Calculated properties

## SrZnSb2 [Pnma]
r2SCAN+rVV10, with independent particles results
extinction coefficient k of the film at 193 nm: 2.05
film n at 193 nm: 0.84

## YPtAs [P6_3/mmc]
rev-vdW-DF2 results
cell volume per atom: 20.1 A^3/atom

## Zr3Co8Cu [R3m]
DFT (r2SCAN) results
crystallographic density D_x: 8.37 g/cm³
E_compound − E_competing phases: 47 meV/atom
E_coh: 5.07 eV atom⁻¹
Fermi-level density of states: 0.97 per eV per atom

## ReIr3 [P63/mmc], (10-10) surface
DFT (r2SCAN) results
specific surface energy: 2.86 J/m²

## MnCo6Al5 [Cmmm]
DFT (r2SCAN) results
shear elastic modulus: 114 GPa
Young's modulus E: 282 GPa

## Ge2Se3 [P21/c], (11-1) surface
r2SCAN+rVV10 results
remark: perhaps lowered by a distortion
specific surface energy: 0.31 J/m²

## Na3InS3 [C2/c]
DFT (r2SCAN) results
E_f: -1.19 eV atom⁻¹

## 2H-AgAlO2, temperature: 300, carriers: electrons, doping: 19
DFT (r2SCAN) results
second-best-axis μ_n at room temperature computed with AMSET: 41 cm² V⁻¹ s⁻¹
relative contribution of polar optical phonons to electron scattering in the pure crystal at room temperature: 77 %
intrinsic electron–polar-phonon scattering rate at room temperature: 32.5 per ps
AMSET-calculated mobility at room temperature for an electron concentration of 10¹⁹ cm⁻³: 50 cm² V⁻¹ s⁻¹
electron conductivity σ_n at room temperature (10¹⁹ electrons/cm³, AMSET): 80 S/cm
n-type PF_max at room temperature (AMSET, best axis): 9.3 μW/(cm K²)

## stannite-type Cu2CoSnS4
Boltzmann equation in r2SCAN results
remark: without scattering by spins
r2SCAN Boltzmann-transport lattice thermal conductivity anisotropy (highest/lowest direction) at room temperature: 1.09
κ_lat along the lowest-conductivity axis (T = 300 K, BTE, r²SCAN): 9.61 W m-1 K-1
avg. lattice thermal conductivity (LTC) at room temperature with the r2SCAN meta-GGA: 10.22 W m-1 K-1
experimental value: thermal conductivity = 4.2 W/(m K) (polycrystal, 97% dense, 298 K, laser flash with Dulong-Petit heat capacity)

## PtSiSb [Pbca], (001) surface plane
DFT (r2SCAN) results
specific surface energy: 0.99 J/m²

## Ge3Te4 [R-3m]
rev-vdW-DF2 results
cell volume per atom: 27.6 A^3/atom

## Na2BaGeO4 [I-42m]
hybrid DFT (HSE06) results
computed min. direct gap: 5.35 eV
computed band gap including spin-orbit coupling: 5.29 eV
crystallographic density D_x: 4.47 g/cm³
E_compound − E_competing phases: 12 meV/atom

## Cu2HgSnTeSe3 [Cm]
r2SCAN+rVV10 results
cell volume per atom: 25.6 A^3/atom

## Mg2GeO4 [Imma]
DFT (r2SCAN) results
crystallographic density D_x: 4.29 g/cm³
E_compound − E_competing phases: 7 meV/atom
E_coh: 5.23 eV atom⁻¹
experimental value: Mg2GeO4 (olivine, Pnma): density = 4.018 g/cm³ (298 K)

## Li2SrAg2Sb2 [R-3m], (10-14) surface
DFT (r2SCAN) results
work function Φ: 3.22 eV

## ordered Mg0.5Zn0.5Te [I-42d], temperature: 900, bands: hse06, carriers: electrons, doping: 19
strained cells' stresses (r2SCAN+rVV10) results
longitudinal elastic constant supplied to AMSET: 68 GPa

## ZnBeTe2 [I-42d], temperature: 300
r2SCAN+rVV10 results
r2SCAN BTE lattice thermal conductivity along c at room temperature: 15.87 W m-1 K-1
increase in lattice thermal conductivity on isotopic purification at room temperature (dispersion-corrected r2SCAN): 5.9 %

## Ca3AlN3 [P2_1/c]
DFT (r2SCAN) results
net spin moment: 0.00 μB/atom

## SrIr2Sn2 [P4/nmm]
DFT (LDA) results
E_f: -0.47 eV atom⁻¹

## Li5AsS4Br2 [Amm2], (010) surface
r2SCAN+rVV10 results
ionization potential (IP): 6.86 eV

## Ag2BeSiTe4 [I-4]
strained cells' levels (r2SCAN, without spin-orbit coupling) results
hole deformation potential: 2.1 eV

## HoRuGa3 [Pm-3m]
DFT (r2SCAN) results
remark: 4f moments left out
net spin moment: 0.00 μB/atom

## MgTiFeRu2Rh3B2 [P2/m]
DFT (r2SCAN) results
cell volume per atom: 12.6 A^3/atom

## Ni2InSbO6 [R3], gap: HSE06, wavelength: 589, thickness: 500
r2SCAN+U with independent particles and HSE06's gap, where absorption reaches 1 per μm results
remark: by direct transitions alone, 0.66 eV above the indirect gap
absorption onset (α = 1 μm⁻¹): 3.60 eV